## Hf1 S4 Se2 Sn2 (space group C2/m)
HSE06+D3(BJ) results
calculated energy band gap: 1.11 eV

## CuAl2-type FeSn2, (001)-plane biaxial strain: -2.4%
PBEsol+SOC results
calculated energy band gap: 0.00 eV

## YNiAg (space group Pmma)
rSCAN results
calculated energy band gap: 0.00 eV

## Sc4SbS2 (space group Cmcm), -4.5% biaxial strain in the (001) plane, other dimensions held
GGA-PBEsol results
calculated energy band gap: 0.00 eV

## Al1 B2 Ga5 N8 (space group P3m1), under 3 GPa pressure
HSE06 hybrid DFT results
calculated energy band gap: 3.98 eV

## Al5 Co4 Mn1 (space group P4/mmm)
OFR2 results
calculated energy band gap: 0.00 eV

## Mg8 O16 Si3 Sn1 (space group Pm)
HSE06 hybrid DFT results
calculated energy band gap: 5.37 eV

## B2 Mn5 (space group C2/c), +3% uniaxial deformation along [010]
HSE12s results
calculated energy band gap: 0.00 eV

## Kr (space group P63/mmc)
HSE06+D3 results
calculated energy band gap: 8.64 eV
experiment: Kr (Fm-3m): band gap 11.6 eV (exciton series limit in absorption and reflection)

## Ag1 Lu1 Mo2 O8 (space group P-3m1), under 5 GPa pressure
OFR2 results
calculated energy band gap: 3.16 eV
experiment: Ag1 Lu1 Mo2 O8 (scheelite-type, I41/a) at ambient pressure: band gap 3.08 eV

## Al1 Ga2 N2 Sb1 (space group P3m1)
HSE06 hybrid DFT results
calculated energy band gap: 0.00 eV

## Cu2 S2 Se2 Si1 Zn1 (space group Fmm2), under 8 GPa pressure
GW (G0W0@HSE06) results
calculated energy band gap: 2.44 eV

## Pt1 S3 Se1 Sn1 (space group Pm)
HSE06 hybrid DFT results
calculated energy band gap: 1.54 eV

## Pd1 Sc2 Zr1 (space group P4/mmm), biaxially strained by +1% in the (001) plane, cell otherwise fixed
LAK results
calculated energy band gap: 0.00 eV

## Pd2 S2 Se1 Te1 (space group P1), (001)-plane biaxial strain: +1%
HSE06 hybrid DFT results
calculated energy band gap: 0.99 eV

## Ag4SiGeS6 (space group P1)
HSE06 hybrid DFT results
calculated energy band gap: 2.00 eV